crystal; space group; case; functional; remark; result; experiment
KLiNb₂O₆; R3, No. 146; -; PBEsol0; -; calculated energy gap 4.82 eV; -
Bi₂RuFeO₆; R3, No. 146; under uniaxial strain of +3.6% in the [0001] direction; PBEsol; -; "average DOS within approximately ±0.2 eV of the Fermi level 0.687 states/eV per atom; near-EF spin polarization 26.65 %; largest atomic spin magnetic moment 3.620 Bohr magnetons; E(ε) − E(0) 2.342 meV atom⁻¹; uniaxial tensile stress (negative in compression) 2.022 GPa"; -
Zr₂TiPdSi₄; Pm, No. 6; -; r2SCAN; -; average DOS within approximately ±0.2 eV of the Fermi level 0.488 states/eV per atom; -
SrPbTi2O6; I4mm; -0.75% uniaxial strain along [100]; PBE; -; V/N 13.4 Å³ per atom; -
Y₂PdZnSn₄; P4/mmm, No. 123; -; PET-OMat-S (machine-learned potential); -; "G_Hill 23.20 GPa; isotropic Young's modulus in the Voigt–Reuss–Hill (VRH) scheme 62.15 GPa; elastic stiffness c11 83.42 GPa; elastic stiffness c12 59.11 GPa; elastic stiffness c13 49.98 GPa; elastic stiffness c33 95.66 GPa"; -
InAu₂PbSn₂; R3m, No. 160; -; LDA; -; ΔEf -0.09 eV/atom; -
RbKAl₂H₈; Cmmm, No. 65; -; PBEsol; -; "D_calc 2.181 g/cm3; average nearest-neighbor distance 1.897 Å; lattice parameter a 7.103 Å; lattice constant b 7.132 Å; c-axis length 5.608 Å; average first-shell bond length around the H site 1.758 Å"; -
GeSiO₄; P2₁/c, No. 14; under uniaxial strain of +1% in the [001] direction; PBE; -; V/N 8.9 Å³ per atom; -
Mn3Ge; Pm-3m; -; PET-OMat-S (machine-learned potential); -; ΔEf -0.14 eV/atom; -
YTaO4; P-4m2; -; PBEsol; -; V/N 11.2 Å³ per atom; YTaO4 (P2/c): volume = 12.25 Å³/atom (diffraction)
Hf₂ZrTi₂N₅; Cm, No. 8; -; rev-vdW-DF2; -; average DOS within approximately ±0.2 eV of the Fermi level 0.398 states/eV per atom; -
3R-molybdenum diselenide; R3m, No. 160; (0001) biaxial strain, ε = +1%; PBE+D3(BJ); -; "E(ε) − E(0) 2.485 meV atom⁻¹; ⟨σ∥⟩ (tension positive) 2.107 GPa"; -
TiW; Pm3̄m, No. 221; (001) biaxial strain, ε = +1%; PW91; -; "average DOS within approximately ±0.2 eV of the Fermi level 1.711 states/eV per atom; average band velocity magnitude at EF 4.331 10⁵ m/s; E(ε) − E(0) 1.676 meV atom⁻¹; ⟨σ∥⟩ (tension positive) 1.537 GPa"; -
MgCdZn₂O₄; P3m1, No. 156; (0001) biaxial strain, ε = -1.5%; PBEsol; -; calculated minimum vertical band gap 0.334 eV; -
Zn₂SSe; P4̄m2, No. 115; -; AM05; -; V/N 20.7 Å³ per atom; -
carbon; R3̄, No. 148; -; PBE0; -; calculated energy gap 5.49 eV; C (diamond, Fd-3m): band gap = 5.4 eV (298 K)
Sn₂ZnSeTe₂; P3m1, No. 156; -; PBE; doubtful: the cell is unstable against strain in DFT; "elastic stiffness c11 2.00 GPa; elastic stiffness c12 74.70 GPa; elastic stiffness c13 7.19 GPa; elastic stiffness c33 14.03 GPa; elastic stiffness c44 -71.18 GPa"; -
Sn2SSe; Cm; -; PET-MAD-S 1.6 (machine-learned potential); doubtful: it relaxed to a cell whose proportions differ from the given one's by over 8%; total energy with respect to the Pmn21-ordered phase -0.629 meV atom⁻¹; -
MgZn5S6; Cm; +2% uniaxial strain along [001]; HSE06@PBE; -; calculated minimum vertical band gap 3.249 eV; -
Mo₂Ir; Fm3̄m, No. 225; -; PBE; -; V/N 18.2 Å³ per atom; -
TaNbN; Cm; +1.6% biaxial strain in the (001) plane; PBEsol; -; "lattice parameter a 5.345 Å; lattice constant b 9.260 Å; c-axis length 4.867 Å; D_calc 11.91 g/cm3; average nearest-neighbor distance 2.151 Å; shortest bond length from Ta to its first coordination sphere 2.142 Å"; -
YScAl₂O₆; I4̄2m, No. 121; -; PBE; -; average electron effective mass 1.05 m_0; -
titanium aluminum carbide 312; P6₃/mmc, No. 194; -; PBE; -; ΔEf -0.83 eV/atom; -
HfWC; P3m1, No. 156; -; r2SCAN; doubtful: it includes the strain energy of another functional's geometry; ΔEf -0.51 eV/atom; -